At the GFN1-xTB (tight binding) level, MoWS₃Se (#156) (+2% (0001) biaxial strain) shows a computed E_g of 0.93 eV. According to DFT (r2SCAN), tetragonal SBT (-1% (001) biaxial strain) has a lattice parameter a of 3.872 angstrom, a unit cell dimension c of 24.96 angstrom, a ρ_calc of 8.977 g/cc, a ⟨d_NN⟩ of 2.103 angstrom, a minimum distance from O to its nearest neighbors of 1.889 angstrom and a distance from O to its farthest first-shell neighbor of 2.301 angstrom. In experiments on unstrained SrBi2Ta2O9 (orthorhombic layered perovskite, Cmc21), the density is 8.785 g/cm³ (theoretical density from lattice constants). In experiments on unstrained SrBi2Ta2O9 (I4/mmm), a = 3.927, c = 25.142 Å (diffraction). At the SevenNet-l3i5 (machine-learned potential) level, Hg₂PBr (#160) shows a G_VRH of 5.31 GPa, an E_Hill of 13.80 GPa, a C11 of 51.08 GPa, a C12 of 25.86 GPa, a C13 of 2.92 GPa and a C33 of 4.13 GPa. At the MACE-MPA-0 (machine-learned potential) level, Sn2GeSiO8 (Cmm2) (-1.5% biaxial strain in the (010) plane) shows a lowest optical phonon frequency at Γ (imaginary shown as negative) of 134.9 cm-1.